Computed values

At the GGA-PBEsol level, In substituting for Sn (site 1 of 4) in Sn4Ge2SeTe5 (P3m1) (1 in 12) shows a calculated largest energy gap near the Fermi level of 0.223 eV and a calculated occupied-unoccupied gap of 0.000 eV. At the RPBE level, a neutral Te-on-Sb antisite defect ($\mathrm{Te_{Sb}}$) (next to 6 Te) in a sheet of Bi$_2$Sb$_2$SeTe$_5$ (20-atom cell) (remark: doubtful) shows an electron work function of 4.38 eV. According to GGA-PBEsol, a two-dimensional structure of litharge (PbO) (2 layers) has an ionisation energy of 4.34 eV. At the r2SCAN meta-GGA level, hexagonal ZrNbN$_2$ (P-6m2, No. 187) shows a density of electronic states g(E) within roughly 0.4 eV on either side of the Fermi level of 0.377 states/eV per atom. At the HSE06 hybrid DFT level, a (111) surface slab of Cs$_2$GeCl$_6$ (about 11 Å thick, with Cu for the outermost Cs) shows an ionisation energy of 7.51 eV. At the MS2 level, tetragonal Ni$_2$LuB$_2$C (I4/mmm, No. 139) (remark: doubtful: the average over energy may be far from the value at the Fermi level itself, and can even change the other way) shows a density of electronic states g(E) within roughly 0.4 eV on either side of the Fermi level of 0.395 states/eV per atom. At the vdW-DF2 level, CuSnO2 (P4mm) (remark: doubtful) shows a density of electronic states g(E) within roughly 0.2 eV on either side of the Fermi level of 0.381 states/eV per atom. At the r2SCAN meta-GGA level, an orthorhombic NiHfSi$_2$(100) slab (Pmn2$_1$, No. 31) (5.7 Å film) (remark: doubtful: it includes the strain energy of another functional's geometry) shows a surface energy of 1.50 J/m². According to PBE+D3(BJ), Se-site Br ($\mathrm{Br_{Se}}$) (site 4 of 5) in triclinic Sn$_2$Zr$_2$S$_3$Se$_5$ (P1, No. 1) (1 in 10) has a substitutional energy of -0.47 eV. At the GGA-PBEsol level, an orthorhombic SnGeSSe(110) slab (Pmc2$_1$, No. 26) (8.8 Å film) shows an ionisation energy of 4.94 eV. According to DFT-LDA, a neutral vacant As site ($\mathrm{Va_{As}}$) (site 3 of 6) in trigonal AlGa$_5$As$_6$ (P3m1, No. 156) (48-atom cell) (remark: doubtful) has a total magnetization of the cell of 0.324 μ_B and a maximum atom-resolved spin moment of 0.032 μ_B. According to PET-OMAD-S (machine-learned potential), Ge-III has a mean atomic volume of 20.2 Å³/atom. Measurements on it find a volume of 20.45 Å³/atom (diffraction). At the GGA-PBEsol level, ilmenite SnCdO$_3$ (R-3, No. 148) shows a ΔH$_f$ of -1.52 eV per atom. At the PBEsol+D3(BJ) level, La substituting for Ba in BaH2 (Pnma) (1 in 8) (remark: doubtful) shows a total magnetization of the cell of 0.340 μ_B and a maximum atom-resolved spin moment of 0.025 μ_B. At the GGA-PBEsol level, rhombohedral GaScO$_3$ (R-3, No. 148) shows a theoretical density of 5.098 g/cm3, a mean nearest-neighbor separation of 1.968 Å, a lattice parameter along the a axis of 5.157 Å, a c of 13.80 Å and a mean nearest-neighbour (NN) distance of gallium for a coordination number of 6 of 2.015 Å. According to GGA-PBEsol, a neutral vacant Se site ($\mathrm{Va_{Se}}$) in trigonal Pb$_3$S$_2$Se (P-3m1, No. 164) (36-atom cell) has a mean outward displacement of first-shell atoms from the defect site of -0.109 Å and a maximum host-atom displacement of 0.110 Å. At the GGA-PBEsol level, Se substituting for P in a sheet of Zn2PBr (11.1% Se) (remark: doubtful) shows an electron work function of 3.34 eV. At the PET-OMat-S (machine-learned potential) level, W-site vanadium in trigonal WNbSe$_2$Te$_2$ (P3m1, No. 156) (1 in 4) (remark: doubtful: it includes the strain energy of another functional's geometry) shows a substitutional energy of -0.74 eV. At the GGA-PBEsol level, the (10-10) surface of PbCa2F6 (P-3m1) (10.3 Å film) shows an electron affinity (EA) of 2.02 eV. At the PBE+D4 level, rhombohedral GaInSe$_3$ (R3m, No. 160) (remark: without LO-TO splitting) shows a highest Γ-point phonon frequency of 286 cm^-1. According to GGA-PBEsol, orthorhombic FeMo (Cmme, No. 67) has a magnetic moment of 1.05 μ_B/atom. At the GGA-PBEsol level, an orthorhombic WTiSi$_4$(110) slab (F222, No. 22) (4.0 Å film) shows a surface energy of 2.48 J/m². According to GGA-PBE, a monoclinic PdSeS(010) slab (P2$_1$/c, No. 14) (11.5 Å film) has a calculated bandgap energy of 0.00 eV. Experimentally, bulk PdSeS (PdS2 type) has a band gap of 0.65 eV. According to GGA-PBEsol, a tetragonal Co$_2$YGe$_2$(100) slab (I4/mmm, No. 139) (7.8 Å film) has a surface energy of 2.00 J/m². At the r2SCAN meta-GGA level, a tetragonal Co$_4$Rh(110) slab (I4/m, No. 87) (11.9 Å film) shows a magnetic moment of 1.71 μ_B/atom. According to GGA-PBEsol, a (100) surface slab of Mo$_3$W$_2$ (about 13 Å thick ({211} on the underlying cubic axes)) has an electron work function of 4.20 eV. At the PET-OMat-S (machine-learned potential) level, a wurtzite AlP(11-20) slab (P6$_3$mc, No. 186) (11.7 Å film) shows a surface energy of 0.80 J/m². At the GGA-PBEsol level, trigonal TaBaSbO$_6$ (P312, No. 149) shows a lattice parameter along the a axis of 5.370 Å, a c of 5.672 Å, a theoretical density of 6.283 g/cm3, a mean nearest-neighbor separation of 2.078 Å and a shortest interatomic distance d$_{min}$ of 1.997 Å. At the HSE06@PBE level, the (100) surface of GaAlN2 (Pmn21) (6.3 Å film) shows an ionisation energy of 6.74 eV. At the GGA-PBE level, a tetragonal TiZrSr$_2$O$_6$(100) slab (I4/m, No. 87) (5.6 Å film) shows an electron affinity (EA) of 1.80 eV. According to HSE06@PBE, a (110) surface slab of PbSe (about 9 Å thick, with Sn for the outermost Pb) has a calculated E$_g$ (direct) of 1.412 eV. According to GGA-PBE, a trigonal CoFe$_2$Mn(11-20) slab (P3m1, No. 156) (4.9 Å film) (remark: doubtful: the cells may differ in a second way, such as a distortion that only some of them made, so their differences needn't come from the stated change) has a density of electronic states g(E) within roughly 0.2 eV on either side of the Fermi level of 1.973 states/eV per atom.